Computed values

AgVOF4 (P21/c) / optB88-vdW / V/N 13.2 Å3/atom
Zr5Te4 (I4/m, No. 87) / DFT (r2SCAN) / bulk modulus B 72 GPa
shortite Na2Ca2(CO3)3 / the Bethe-Salpeter equation (on r²SCAN's bands) / lowest singlet exciton binding energy from the Bethe–Salpeter equation 2.632 eV / E(S_1) − E(T_1) 286.7 meV / energy difference ΔE between the first non-dark singlet state and the lowest singlet state 1378 meV / energy of the first bright exciton relative to the lowest singlet exciton 1737 meV
ilmenite-type lithium metaniobate / rev-vdW-DF2 / magnetic moment per atom 0.00 Bohr magnetons per atom
indium selenobromide (P21/c, No. 14) / r²SCAN+rVV10 / magnetic moment per atom 0.00 Bohr magnetons per atom
LaEuAlO4 (I4mm) / DFT (r2SCAN) / enthalpy of formation -3.44 eV per atom
(110) ScCo3C surface (Pm-3m, No. 221) / DFT (r2SCAN) / vacuum work function 4.13 eV
strontium nickel molybdate (I4/m, No. 87) / r²SCAN+U / theoretical VBM–CBM gap 2.58 eV [lab value: Sr2NiMoO6 (I4/m): band gap = 2.1 eV (nanostructure, optical absorption)]